cubic BaZrO3 (Pm-3m): theory against experiment

Formation energy. Calculations give -3.62 eV/atom with optB88-vdW, -3.51 eV/atom with rev-vdW-DF2, -3.611 eV/atom with PET-MAD (a learned potential that was trained on r2SCAN), at its own relaxed structure and not DFT's, -3.596 eV/atom with r²SCAN, -3.516 eV/atom with HSEsol, -3.354 eV/atom with revTPSS, -3.381 eV/atom with GGA-PBEsol, -3.446 eV/atom with PBE0, -3.68 eV/atom with DFT-LDA, -3.289 eV/atom with GGA-PBE, -3.419 eV/atom with HSE, -3.47 eV/atom with vdW-DF-cx, -3.593 eV/atom with RPA@r2SCAN and -3.634 eV/atom with SCAN. Experiment gives -1779.4 kJ/mol, or -3.6884 eV/atom (formation enthalpy).

Static dielectric constant. Calculations give 72.43 with GGA-PBE, 70.96 with SG4, 55.1 with HSE, 49.9 with r2SCAN+rVV10, 53.3 with r2SCAN+D4, 53.7 with PBE0, 59.55 with DFT-LDA, 97.3 with revPBE, 68.7 with PBE+D3, 74.13 with GGA-PBEsol, 68.3 with revPBE+D3, 43.5 with r2SCAN0, 54.12 with r²SCAN and 49.5 with r2SCANh. In the lab it is 43 (cubic perovskite) and 40 (ceramic, at 7 GHz).

Direct gap. Calculations give 4.85 eV with GW (G₀W₀@PBE), 6.33 eV with GLLB-SC, on the r2SCAN structure, 5.82 eV with HISS, on the r2SCAN structure, 5.05 eV with GW (G₀W₀@LDA), 3.32 eV with DFT-LDA, 3.35 eV with GGA-PBEsol, 4.95 eV with GW (G₀W₀@PBEsol), 5.73 eV with HISS+SOC, 4.42 eV with mBJ, 4.98 eV with HSE, 5.46 eV with GW (G₀W₀@HSE06), 4.82 eV with r2SCANh, 5.82 eV with HISS and 5.72 eV with PBE0. Measurements give 4.89 eV (smallest direct gap, cubic perovskite, UV-visible transmittance).

Shear modulus. Calculations give 102 GPa with PBE0, 107 GPa with r2SCAN0, 93.3 GPa with rVV10, 98.2 GPa with LAK, 101 GPa with r²SCAN, 92.72 GPa with GGA-PBE, 98.28 GPa with GGA-PBEsol, 96.8 GPa with B3LYP, 88.45 GPa with SevenNet-l3i5 (machine-learned potential), 91.49 GPa with PET-OMat-S (machine-learned potential), 100.8 GPa with WC, 99.07 GPa with PET-MAD-S 1.6 (machine-learned potential), 99.3 GPa with MS2 and 104 GPa with DFT-LDA. Experiment gives 97.2 GPa (polycrystal, 96% dense, 298 K) and 103 GPa.

Highest zone-center phonon (calculated without LO-TO splitting). Calculations give 495 cm⁻¹ with MS2, 511 cm⁻¹ with vdW-DF-cx, 503.2 cm⁻¹ with r2SCAN+D3(BJ)-ATM, 501 cm⁻¹ with r2SCAN+D4, 491 cm⁻¹ with rVV10, 495 cm⁻¹ with r²SCAN, 502 cm⁻¹ with PBEsol, harmonic, on the crystal relaxed again in that, 502 cm⁻¹ with GGA-PBEsol, 500 cm⁻¹ with rev-vdW-DF2, 496 cm⁻¹ with HSE, 470.1 cm⁻¹ with GGA-PBE, 498 cm⁻¹ with PBE0, 466 cm⁻¹ with vdW-DF2 and 523.9 cm⁻¹ with DFT-LDA. Experiment gives 516 cm⁻¹ (cubic perovskite, single crystal, infrared reflectivity with Kramers-Kronig analysis) and 520 cm⁻¹ (cubic perovskite, ceramic, IR spectroscopy).